DFT results

Task: estimate the DFT-r2SCAN result for wolframite InTaO4 (P2/c).
Answer: volume 12.1 Å³/atom
When it is measured, the volume is 11.98 Å³/atom (diffraction).

Q: What does DFT (LDA) give for substitutional aluminum on the indium site (next to 3 As and 1 Sb) in trigonal In2GaAsSb2 (P3m1) (1-in-8 replacement)?
A: The energy of substitution is -0.23 eV.

Task: estimate the DFT-r2SCAN result for substitutional indium on the silicon site in trigonal C3Si (P3m1) (1-in-9 replacement) (remark: doubtful).
Answer: energy of substitution 6.08 eV

Task: estimate the DFT-PBEsol result for tetragonal AgInS2(110) surface (film 6.2 angstroms in thickness).
Answer: specific surface energy 0.42 J m⁻²

Task: estimate the DFT-PBE result for Rh(111) surface (film 10.9 angstroms in thickness).
Answer: work function Φ 5.14 eV
In the lab, the (111) surface of Rh (Fm-3m) shows a work function of 5.46 eV (single crystal, (111) face, recommended value from a review of measurements).

Q: What does DFT-PBEsol give for orthorhombic MnFe2(001) surface (Fmmm) (film 5.9 angstroms in thickness)?
A: The net spin moment is 1.71 μB/atom.

Task: estimate the DFT-PBE result for rhombohedral ordered Sn0.5Ge0.5(0001) surface (R-3m) (film thickness: 14.1 Å, termination: H).
Answer: electron affinity (EA) 4.25 eV

Task: estimate the DFT-r2SCAN result for orthorhombic WP(001) surface (film 9.3 angstroms in thickness).
Answer: DOS near E_F (about ±0.2 eV) 0.521 states/eV per atom

Q: What does rev-vdW-DF2 give for trigonal ScAlSe3 (P3m1)?
A: The calculated widest gap in the density of states around E_F is 1.225 eV and the calculated energy gap between occupied and unoccupied states is 1.225 eV.

Q: What does DFT-r2SCAN give for trigonal GeS2(0001) surface (P3_221) (film 9.2 angstroms in thickness) (remark: doubtful: it includes the strain energy of another functional's geometry)?
A: The specific surface energy is 0.60 J m⁻².

Task: estimate the MACE-MPA-0 (machine-learned potential) result for orthorhombic Al3Sb2P(110) surface (Cmc2_1) (film 12.5 angstroms in thickness).
Answer: specific surface energy 0.56 J m⁻²

Q: What does DFT-PBEsol give for the (010) surface of InGaAlP3 (Imm2) (5.9 Å film)?
A: The ionization potential is 5.33 eV.

Q: What does DFT-PBE give for alpha-SnS(010) surface (film 4.0 angstroms in thickness)?
A: The avg. NN distance r_NN is 2.557 Å, the vertical distance between the film's topmost and bottommost nuclei is 1.811 Å and the shortest interatomic distance d_min is 2.557 Å.

Task: estimate the HSE03 result for trigonal Al3PAsSb (P3m1).
Answer: calculated widest gap in the density of states around E_F 0.986 eV and calculated energy gap between occupied and unoccupied states 0.986 eV

Task: estimate the DFT-PBE result for neutral fluorine at an interstitial site in monoclinic ordered Si2.5Ge0.5N4 (Pm) (28-site supercell, all Δμ = 0 relative to the elemental phases) (remark: doubtful: it includes the strain energy of another functional's geometry).
Answer: E_form -0.05 eV

Q: What does HSE06@PBE give for a neutral Hf-on-Zr antisite in HfZrO4 (P-4m2) (48-atom cell)?
A: The calculated widest gap in the density of states around E_F is 6.343 eV and the calculated energy gap between occupied and unoccupied states is 6.343 eV.

Task: estimate the revPBE result for a neutral C interstitial in BaB6 (R-3m) (under +3% of biaxial strain in the (111) plane, 28-atom cell).
Answer: calculated energy gap between occupied and unoccupied states 0.000 eV

Task: estimate the HSE03 result for a (11-20) film of AlBN2 (~7 Å thick ({110} of the parent cubic lattice), outermost Al replaced by Sc).
Answer: calculated VBM–CBM gap 2.18 eV

Q: What does PET-OMAD-S (machine-learned potential) give for Mg2SnSiN4 (I-4)?
A: The polycrystalline shear modulus in the Voigt-Reuss-Hill approximation is 70.75 GPa, the E_VRH is 183.0 GPa, the elastic stiffness constant C11 is 220.8 GPa, the elastic stiffness constant C12 is 102.0 GPa, the elastic stiffness constant C13 is 127.0 GPa and the elastic stiffness constant C33 is 175.3 GPa.

Q: What does DFT-PBEsol give for a (010) film of HfVO4 (about 13 Å thick ({110} on the underlying tetragonal axes))?
A: The work function Φ is 5.05 eV.

Task: estimate the PET-OMat-S (machine-learned potential) result for the neutral silicon vacancy (next to 1 Co and 3 Ni) in orthorhombic CoNiSi4 (Imma) (24-site supercell, all Δμ = 0 relative to the elemental phases).
Answer: E_form 1.81 eV

Task: estimate the MACE-MPA-0 (machine-learned potential) result for Pb substituting for Al in Ti2NbRu4Al (R-3m) (1 in 4).
Answer: energy of substitution 2.97 eV

Q: What does SevenNet-l3i5 (machine-learned potential) give for B substituting for C (site 4 of 5) in Al4HfZrC5 (R3m) (1 in 15)?
A: The energy of substitution is 1.44 eV.

Q: What does WC give for orthorhombic Ti2N2O(010) surface (Cmc2_1) (film 6.0 angstroms in thickness)?
A: The ionization potential is 4.61 eV.